Calculated properties

compound & symmetry & theory & mean atomic volume [Å3/atom] & experiment \\
\hline
monoclinic Sr2MgB2S6 & C2/m & PET-MAD-S 1.6 (machine-learned potential) & 21.1 & - \\
hexagonal RbScO2 & P6_3/mmc & SCAN & 14.6 & volume 14.63 Å³/atom (diffraction) \\
tetragonal Zr2AgSi & P4/mmm & GGA-PBEsol & 18.0 & - \\
tetragonal MgGa2SnAs4 & I-42m & HSE & 25.2 & - \\